Computed values

- elemental sulfur [R-3m]: HSEsol calculated band gap 0.00 eV [experiment: S (Fddd): band gap = 2.65 eV (direct)]
- CdPbSeTe [R3m], +1.6% uniaxial strain along [0001]: revTPSS calculated band gap 0.21 eV
- As2Ga7P5 [R3m], +3% biaxial strain in the (10-10) plane: HSE06 hybrid DFT calculated band gap 1.31 eV
- AgCoMnSn [F-43m], +1.6% uniaxial strain along [111]: SCAN calculated band gap 0.00 eV
- As5Ta3 [Pmmm], at 8 GPa: r2SCAN meta-GGA calculated band gap 0.00 eV
- AlGa2N4Sc [R3m], +1.6% biaxial strain in the (0001) plane, other dimensions held: vdW-DF calculated band gap 1.10 eV
- BiSb5Te9, 2D sheet, +2% uniaxial strain along a shortest lattice vector: HSE06@PBE calculated band gap 0.96 eV
- C2N3Nb6Si [Amm2]: DFT (PBE) calculated band gap 0.00 eV
- CHf2Si [R-3m]: optB88-vdW calculated band gap 0.00 eV
- C2HgPbTi4 [P-6m2], -0.5% biaxial strain in the (11-20) plane: r2SCAN+rVV10 calculated band gap 0.00 eV
- C15 TaV2, +2% uniaxial strain along [001], other dimensions held: r2SCAN meta-GGA calculated band gap 0.00 eV [experiment: unstrained TaV2 (C-15, Fd-3m): band gap = 0 eV (a metal, no gap)]
- MgSe2Zn [P4/mmm]: MS2 calculated band gap 0.00 eV
- GeSi [Pm], +2% biaxial strain in the (001) plane, other dimensions held: HSE06@PBE calculated band gap 0.68 eV [experiment: Si0.5Ge0.5 (alloy, amorphous): optical gap = 1.43 eV (film, hydrogenated a-Si,Ge:H, about 50 at.% Ge, magnetron sputtered, Tauc plot)]
- 27R-carborundum [R3m], +1.5% uniaxial strain along [1-100], other dimensions held: DFT (PBE) calculated band gap 1.93 eV [experiment: unstrained SiC (2H): band gap = 3.33 eV (low temperature)]
- C2N2Se2Sr [C2/c], -2.4% uniaxial strain along [001]: HSE06@PBE calculated band gap 4.25 eV
- cubic perovskite cesium cadmium tribromide [Pm-3m]: HSE06@PBE calculated band gap 1.74 eV [experiment: CsCdBr3 (P63/mmc): optical gap = 4.1 eV (experimental value quoted from earlier work)]
- HfNiRuSi2 [I-4m2]: DFT (PBEsol) calculated band gap 0.00 eV
- t-zirconium(IV) oxide, -3% biaxial strain in the (001) plane: r2SCAN+SOC calculated band gap 4.84 eV [experiment: unstrained ZrO2 (tetragonal, P42/nmc): band gap = 5.8 eV]
- Nb2O8ScV [C222], on the lattice of ScAlNb2O8: r2SCAN meta-GGA calculated band gap 0.00 eV
- WMoO6 [Imma]: DFT (PBEsol) (remark: doubtful: the gap is so narrow that the bands may be crossed or inverted) calculated band gap 0.13 eV
- lithium hexafluorophosphate [R-3], +3% biaxial strain in the (0001) plane, other dimensions held: PBE+D4 calculated band gap 7.54 eV
- AuGaTe2 [P4/nmm], +3% biaxial strain in the (001) plane, other dimensions held: DFT (PBE) calculated band gap 0.00 eV
- BiGa2LaO6 [P-3m1], on the lattice of LaBiAl2O6: r2SCAN meta-GGA calculated band gap 2.52 eV
- As3Ga6NPSb [Cm], +0.5% biaxial strain in the (010) plane: DFT (PBEsol) calculated band gap 0.00 eV